## ZnCdGa4O8 (C2/m), +3.6% shear strain between [001] and [010]
DFT-r2SCAN results
ε(0): 13

## Sn₂OFBr (Cmme)
PBEsol+D3 results
remark: doubtful: it includes the strain energy of another functional's geometry
formation enthalpy: -1.6 eV/atom

## WAs (P4/nmm)
DFT (LDA) results
D(E) averaged from about 0.2 eV below to about 0.2 eV above EF: 0.442 states/eV per atom
average Fermi velocity: 6.172 10⁵ m/s

## NbSe₂Cl₂ (C2/m)
r2SCAN+D3(BJ) results
volume: 23 Å^3/atom
experiment: NbSe2Cl2 (P-1): volume = 23.68 Å³/atom (diffraction)

## KNa4CuO2Se (P4/mmm), +3% uniaxial strain along [001]
DFT-r2SCAN results
average strain perpendicular to the loading direction: -0.596 %

## Ca₂GeO₄ (calcium orthogermanate) (Ama2)
DFT-r2SCAN results
remark: doubtful: the result may have an error that comes from the set-up or the analysis
first-shell ⟨d⟩ at the Ca site: 2.428 Å

## Sr4ZnCdP2As2 (Pm)
r2SCAN+D3(BJ) results
volume: 28 Å^3/atom

## Ca₂PbBr₆ (C2/m), (001) in-plane biaxial strain of -1.2%
HSE06+D3(BJ) results
remark: without LO-TO splitting
highest Γ-point phonon frequency: 238 cm⁻¹